Calculated properties

[r2SCAN] Mo2SeTe3 in P3m1, bismuth substituting for tellurium (site 6 of 6), 1 in 18 (remark: doubtful): total spin moment per cell = 0.498 μ_B, largest on-site spin moment = 0.092 μ_B
[r2SCAN+D4] Sb2SeTe2 in R3m, sheet, 3 layers (remark: doubtful: the gap is so narrow that the bands may be crossed or inverted): theoretical min. direct gap = 0.177 eV; vs experimental value: bulk Sb2SeTe2 (R-3m): band gap 0.34 eV (296 K, optical transmission)
[HSE06] cuprite Cu2O (111), 9.8 Å film: EA = 3.75 eV; vs experimental value: Cu2O (cuprite, Pn-3m): electron affinity 3.1 eV (300 K, approximate)
[HSE06] Cd3SSeTe (11-20) in P3m1, 4.4 Å film: theoretical min. direct gap = 2.831 eV
[PBEsol] SnIn (010) in C2/m, 10.1 Å film: electronic DOS in a window of about ±0.2 eV centered on the Fermi energy = 0.524 states/eV per atom
[PBE] ZnHgSeTe in Pmm2, bromine substituting for tellurium, 1 in 8: substitution energy = -0.22 eV
[PBEsol] Cu2SrSb2 (100) in P4/nmm, 4.5 Å film: surface formation energy = 0.65 J m⁻²
[HSE06@PBE] GeSi3 (100) in C2/m, 6.3 Å film, hydrogen-capped: EA = 3.19 eV